CuAgZn4 in No. 123 / DFT (r2SCAN) / compression modulus: 111 GPa
V3WMo3 in No. 11 / DFT (r2SCAN) / compression modulus: 247 GPa
C14H13PS in P21 / r2SCAN+rVV10 / compression modulus: 10 GPa
Ca2SnS4 in No. 65 / r2SCAN+rVV10 / compression modulus: 48 GPa
PdCuIn in I4mm / DFT (r2SCAN) / compression modulus: 134 GPa
TaSiP in No. 129 / DFT (r2SCAN) / compression modulus: 185 GPa
Li5Pt2H9 in No. 140 / DFT (r2SCAN) / compression modulus: 40 GPa
Ta2NiPt in P4mm / DFT (r2SCAN) / compression modulus: 240 GPa
Bi2RuO5 in No. 14 / DFT (r2SCAN) / compression modulus: 75 GPa
palmierite (K2Pb(SO4)2) / DFT (r2SCAN) / compression modulus: 48 GPa
Pd9InGa2 in No. 123 / DFT (r2SCAN) / compression modulus: 171 GPa
CuS2 in No. 205 / DFT (r2SCAN) / compression modulus: 87 GPa; vs experiment: bulk modulus = 99 GPa (powder, synchrotron X-ray diffraction in a diamond anvil cell to 29.6 GPa)
CrTaO4 in No. 12 / r2SCAN+U / compression modulus: 189 GPa; vs experiment: CrTaO4 (alloy, P42/mnm): bulk modulus = 181 GPa
GeNTe in No. 8 / r2SCAN+rVV10 / compression modulus: 13 GPa
Ca2MgInN in No. 123 / DFT (r2SCAN) / compression modulus: 58 GPa
Cs3(B12H12)I in No. 166 / DFT (r2SCAN) / compression modulus: 13 GPa